Within LDA+U, cubic Rh₆Sm₂BC [Fm3̄m, cubic] is found to have a total magnetic moment per atom of 1.02 μB/atom.

Within DFT (r2SCAN), rhombohedral SnCuAsSe [R3m, rhombohedral] (in the CuGeAsSe lattice) is found to have a lowest optical-branch frequency at the BZ center (negative for an imaginary mode) of 29.28 1/cm.

Within PET-OMAD-S (machine-learned potential), trigonal ordered Ga₀.₆₂₅Sc₀.₃₇₅N [P3m1, trigonal] is found to have an elastic modulus C44 of 51.82 GPa, an isotropic Poisson ratio (VRH) of 0.318, a longitudinal sound velocity vl (polycrystalline) of 7.059 km s⁻¹, a polycrystalline transverse sound velocity of 3.644 km s⁻¹ and a θD from elastic constants of 524.6 K.

RbKCdO2 [I4mm] was studied in DFT (LDA), where its lowest optical-branch frequency at the BZ center (negative for an imaginary mode) equals 65.85 1/cm.

orthorhombic GaZn₂SrGe [Imm2, orthorhombic] was studied in r²SCAN+rVV10 (remark: doubtful: it includes the strain energy of another functional's geometry), where its ΔEf equals -0.43 eV atom⁻¹.

Within GW (G0W0@r²SCAN), orthorhombic ZnCd₃S₂Te₂ [Pmm2, orthorhombic] is found to have a calculated energy gap of 1.47 eV.

Within SevenNet-l3i5 (machine-learned potential), BaAuSn3 [I4mm] is found to have a ΔEf of -0.53 eV atom⁻¹.

monoclinic ClI [P2₁/c, monoclinic] was studied in r²SCAN+D3(BJ), where its calculated energy gap equals 1.29 eV.

Measurements on AuY (Pm-3m) find a volume of 22.54 Å³/atom (diffraction). orthorhombic AuY [Cmcm, orthorhombic] was studied in r²SCAN+SOC, where its volume equals 23.6 Å3/atom.

Within DFT (PBEsol), cubic InPt₂Mg [Fm3̄m, cubic] (remark: doubtful: the cell is unstable against strain in DFT) is found to have an elastic modulus C11 of 125.3 GPa, an elastic modulus C12 of 166.8 GPa and an elastic modulus C44 of 78.59 GPa.

Within SevenNet-l3i5 (machine-learned potential), Mg2HfZn6 [P6/mmm] is found to have a volume of 17.0 Å3/atom.

CdZnHg2STe3 [Amm2] (-1.6% biaxial strain in the (001) plane) was studied in PET-OMat-S (machine-learned potential), where its ΔE vs. the undeformed cell equals 2.179 meV per atom and its avg. in-plane stress (+ = tension) equals -0.690 GPa.